When LaMoN3 (Pmc21) (+1.6% uniaxial strain along [010], other dimensions held) is calculated with DFT-HSE06, the calculated bandgap is 1.6 eV. We ran DFT-PBEsol on anhydrous copper nitroprusside (FeCuC5N6O) (biaxial ε_∥ = -1.2%, (001) plane) and found that its lowest ω_opt(Γ) (< 0 if imaginary) is -26.18 cm-1. We ran DFT-PBEsol on tetragonal ordered Sc0.5In0.5N (P4/nmm, #129) and found that its c13 is 131.0 GPa, its c33 is 317.7 GPa, its c44 is 135.4 GPa, its Poisson's ratio ν_H in the Hill approximation is 0.240, its longitudinal wave velocity of the polycrystalline aggregate is 7.373 km/s and its polycrystalline shear wave velocity is 4.312 km/s. When Mg5NiO6 (C2/m) is calculated with PBEsol+DMFT, the calculated bandgap is 6.0 eV. We ran DFT-r2SCAN on tetragonal ordered LiMg0.5Cd0.5P (P-4m2, #115) and found that its mean κ_lat (T = 300 K) is 3.925 W/(m·K), its phonon thermal conductivity κ_ph in the plane normal to c at room temperature is 4.220 W/(m·K), its c-axis component of the lattice thermal conductivity tensor at room temperature is 3.334 W/(m·K) and its lattice thermal conductivity (κ_xx + κ_yy + κ_zz)/3 at room temperature with one isotope per element is 4.004 W/(m·K). We ran optB88-vdW on trigonal GaBNP (P3m1, #156) (biaxial ε_∥ = -3.6%, (0001) plane) and found that its effective mass of electrons is 0.25 mₑ. When monoclinic CsHF (C2/m, #12) (at 1.5 GPa) is calculated with DFT-HSE06, the calculated E_g (direct) is 7.330 eV. When rhombohedral ordered Mg0.25Cd0.5Zn0.25S (R3m, #160) is calculated with DFT-PBEsol, the static ε_r is 9. We ran r2SCAN0 on monoclinic InGa2Al3As4BiSb (Cm, #8) and found that its atomic volume is 26 A^3/atom. We ran HISS+SOC on trigonal SrPbSO6 (P312, #149) (remark: doubtful) and found that its orientationally averaged effective hole mass (harmonic average) is 5.949 mₑ. When trigonal Sn2NiF6 (P-3, #147) is calculated with RPA@r2SCAN (remark: doubtful: it includes the strain energy of another functional's geometry), the ΔH_f is -2.1 eV atom⁻¹. When tetragonal Hf3AgGa2 (P4/mmm, #123) is calculated with DFT-r2SCAN, the atomic volume is 18 A^3/atom. We ran DFT-r2SCAN on orthorhombic Ti2VMoN2 (Imm2, #44) (uniaxial strain ∥ [001]: -3%) (remark: without LO-TO splitting) and found that its highest phonon wavenumber at q = 0 (without LO–TO splitting) is 666 cm-1. When tetragonal MgTiPt2 (P4/mmm, #123) is calculated with DFT-PBEsol (remark: without LO-TO splitting), the highest phonon wavenumber at q = 0 (without LO–TO splitting) is 315 cm-1. When monoclinic ordered Mg0.75Cd0.25S0.75Se0.25 (Cm, #8) is calculated with TASK, the effective mass of electrons is 0.31 mₑ. We ran DFT (LDA) on ScPtNiGa (P-6m2) and found that its calculated bandgap is 0.0 eV. When hexagonal VNbCSn (P-6m2, #187) is calculated with DFT-PBEsol, the c33 is 277.9 GPa, the c44 is 104.1 GPa, the Poisson's ratio ν_H in the Hill approximation is 0.277, the longitudinal wave velocity of the polycrystalline aggregate is 6.077 km/s, the polycrystalline shear wave velocity is 3.374 km/s and the Debye temperature from elastic wave velocities is 460.7 K. Measurements on BaFBr (P4/nmm) find a band gap of 8.3 eV (excitation spectrum threshold). We ran revM06 on PbFCl-type BaFBr and found that its calculated E_g (direct) is 7.662 eV. When AlAs (under +3% shear between [001] and [110]) is calculated with PBEsol+SOC, the E_strain is 3.301 meV/atom and the tangential stress is 1.538 GPa. When orthorhombic ordered PbS0.5Te0.5 (Pmn21, #31) is calculated with r2SCAN+rVV10, the atomic volume is 31 A^3/atom. We ran rev-vdW-DF2 on HfTi3C2N2 (Pmmm) and found that its DOS near E_F (about ±0.2 eV) is 0.290 states/eV per atom. We ran rev-vdW-DF2 on tetragonal In2SeI4 (I4/mmm, #139) (remark: without LO-TO splitting) and found that its highest phonon wavenumber at q = 0 (without LO–TO splitting) is 140 cm-1. When tetragonal FeRu3Pt4 (I4/mmm, #139) is calculated with DFT-HSE06 (remark: not the ground state), the net magnetic moment μ is 1.1 Bohr magnetons per atom. When monoclinic ordered CuGaSe1.5S0.5 (C2, #5) is calculated with HISS, the atomic volume is 21 A^3/atom. When Ruddlesden-Popper Ba2ZrO4 (I4/mmm, #139) (at 12 GPa) is calculated with r2SCAN+D3(BJ), the lowest ω_opt(Γ) (< 0 if imaginary) is 105.4 cm-1, the average electronic part of the relative permittivity is 4.247, the zero-frequency electronic refractive index (directional average) is 2.061 and the optical anisotropy Δn (n_e − n_o) is 0.047. When trigonal VNb3C2N2 (P3m1, #156) is calculated with DFT-r2SCAN, the ab-plane electron-phonon resistivity at room temperature is 31.40 μΩ·cm, the phonon-induced electrical resistivity in the c direction at room temperature is 78.40 μΩ·cm, the dimensionless electron–phonon coupling λ_el-ph is 0.599 and the electron mean free path at room temperature is 3.163 nm. We ran MACE-MPA-0 (machine-learned potential) on trigonal MgZn2Se3 (P-3m1, #164) and found that its K_0 is 68 GPa. We ran DFT-r2SCAN on VMo2SiC4 (P3m1) and found that its ΔH_f is 0.2 eV atom⁻¹. We ran SevenNet-0 (machine-learned potential) on orthorhombic La2CoAg3Si4 (C222, #21) (remark: not the ground state) and found that its ΔH_f is -0.5 eV atom⁻¹. When triclinic InCdBiBr5Cl (P1, #1) is calculated with r2SCAN+SOC, the orientationally averaged effective hole mass (harmonic average) is 0.703 mₑ and the mixing energy relative to InCdBiCl6 and InCdBiBr6 in the P312 structure is 0.024 meV/atom. When monoclinic ordered Mg0.25Zn0.25Cd0.5Te (Cm, #8) (biaxial ε_∥ = -1.5%, (010) plane) is calculated with DFT-r2SCAN, the lowest ω_opt(Γ) (< 0 if imaginary) is 30.17 cm-1, the average electronic part of the relative permittivity is 6.849 and the zero-frequency electronic refractive index (directional average) is 2.617. When ZnTe (F-43m) is measured, the band gap is 2.26 eV. When rhombohedral ZnTe (R3m, #160) is calculated with DFT-HSE06, the calculated E_g (direct) is 2.253 eV.